Calculated properties

Sr₂TiPbO₆ (Fm3̄m, no. 225)
functional: DFT (r2SCAN)
electron effective mass: 0.38 mₑ

Ta2CN (P3m1)
functional: DFT (r2SCAN)
remark: without LO-TO splitting
ω_max(Γ): 680 cm^-1

NaLiAgSb (F4̄3m, no. 216)
functional: DFT (PBEsol)
remark: without LO-TO splitting
ω_max(Γ): 267 cm^-1

AlN
functional: DFT (PBEsol)
wavenumber of the lowest-lying optical phonon at the Brillouin zone centre (negative if imaginary): 235.0 cm^-1
direction-averaged lattice contribution to the thermal conductivity at 300 K: 305.3 W m⁻¹ K⁻¹
300 K lattice thermal conductivity (LTC) transverse to the c axis: 316.1 W m⁻¹ K⁻¹
c-axis lattice thermal conductivity at 300 K: 283.8 W m⁻¹ K⁻¹
orientation-averaged phonon thermal conductivity at 300 K for isotopically pure material: 305.7 W m⁻¹ K⁻¹
expt.: thermal conductivity = 2.85 W/(cm K), or 285 W/(m K) (wurtzite, 300 K, highest measured value), thermal conductivity = 180 W/(m K) (wurtzite, ceramic), thermal conductivity = 285 W/(m K) (295 K)